DFT results

According to MACE-MPA-0 (machine-learned potential), Pt3PdSiGe3 (#6) has a V/N of 16.3 Å³ per atom. According to SevenNet-0 (machine-learned potential), rhombohedral trinickel carbide has a V/N of 9.8 Å³ per atom. At the PBEsol level, NbTaLi2O6 (#148) (biaxially strained by -2% in the (0001) plane) shows a V/N of 10.3 Å³ per atom. At the PBE+D3 level, hcp Sr (P63/mmc) shows a V/N of 54.4 Å³ per atom. In experiments on Sr (Fm-3m), the volume is 56.32 Å³/atom (diffraction). According to PBE+U, Cs3NiF5 (P4/mbm) has a V/N of 23.7 Å³ per atom. According to LDA, SnRu2PbO6 (#123) (remark: doubtful: the cell isn't fully relaxed) has a V/N of 11.9 Å³ per atom. According to r²SCAN, In2PtLi (#225) has a V/N of 17.6 Å³ per atom. At the Tersoff (force field) level, GeSi7 (#12) (biaxially strained by -0.75% in the (010) plane) shows a V/N of 20.1 Å³ per atom. According to LDA, VWN2 (#123) (pressure: 2.5 GPa) has a V/N of 9.2 Å³ per atom. According to PET-MAD-S 1.6 (machine-learned potential), Zn3CdS2Te2 (#38) (Imm2-type ordering) has a V/N of 25.3 Å³ per atom. At the PBEsol level, TiHfB2 (#26) (-1% uniaxial strain parallel to [100]) shows a V/N of 11.5 Å³ per atom. At the r²SCAN level, ZrTiBa2O6 (#123) shows a V/N of 13.8 Å³ per atom.